{"formula": "NTi", "xc": "optB88-vdW", "volume per atom [Å³ per atom]": 10, "measured": "volume = 9.49 Å³/atom (diffraction)"}
{"formula": "MgO₂Sn", "sg": "P2₁/m, #11", "xc": "PBE+D3(BJ)", "volume per atom [Å³ per atom]": 16}
{"formula": "Ni4Zn", "sg": "R-3m", "xc": "MACE-MPA-0 (machine-learned potential)", "volume per atom [Å³ per atom]": 11}
{"formula": "Ga₂InN₄Y", "sg": "Pmmm, #47", "case": "at 10 GPa", "xc": "vdW-DF", "volume per atom [Å³ per atom]": 12}
{"formula": "O₄SiTi", "sg": "P3̄m1, #164", "xc": "PBE", "volume per atom [Å³ per atom]": 21}
{"formula": "O₂V(R)", "case": "-1.2% biaxial strain in the (110) plane", "xc": "PET-OMat-S (machine-learned potential)", "remark": "doubtful: it relaxed to a cell whose proportions differ from the given one's by over 8%", "volume per atom [Å³ per atom]": 10, "measured": "unstrained VO2 (P42/mnm): volume = 9.77 Å³/atom (diffraction)"}
{"formula": "ordered Ge₀.₂₅Si₀.₇₅O₂", "sg": "C2/m, #12", "case": "+1% biaxial strain in the (100) plane", "xc": "PET-MAD-S 1.6 (machine-learned potential)", "volume per atom [Å³ per atom]": 8}
{"formula": "Dy₂Ga₁₂Ni", "sg": "P4/nbm, #125", "xc": "PBE", "volume per atom [Å³ per atom]": 19}
{"formula": "Al₄Co₂Ti", "sg": "Cm, #8", "case": "-2.25% uniaxial strain along [001]", "xc": "r2SCAN", "volume per atom [Å³ per atom]": 13}
{"formula": "Ca₃SeSi", "sg": "P3m1, #156", "xc": "r2SCAN", "volume per atom [Å³ per atom]": 29}
{"formula": "Sc2CaHfO6", "sg": "R-3", "case": "at 3 GPa", "xc": "r2SCAN", "volume per atom [Å³ per atom]": 13}
{"formula": "MoP", "sg": "P-6m2", "case": "-1% uniaxial strain along [11-20]", "xc": "LDA", "volume per atom [Å³ per atom]": 14, "measured": "unstrained MoP (P-6m2): volume = 14.35 Å³/atom (diffraction)"}
{"formula": "CoRhRuTa", "sg": "Pmmm, #47", "case": "+3% uniaxial strain along [010]", "xc": "PET-OMat-S (machine-learned potential)", "volume per atom [Å³ per atom]": 14}
{"formula": "AsGaInSb", "sg": "Cm, #8", "xc": "PBEsol", "volume per atom [Å³ per atom]": 28}
{"formula": "Bi₂CoNiO₆", "sg": "P4mm, #99", "case": "+1% uniaxial strain along [001]", "xc": "rev-vdW-DF2", "volume per atom [Å³ per atom]": 12}
{"formula": "ClO₈Pb₂Se₂V", "sg": "P2₁, #4", "xc": "PBEsol", "volume per atom [Å³ per atom]": 15, "measured": "volume = 15.75 Å³/atom (293 K, diffraction)"}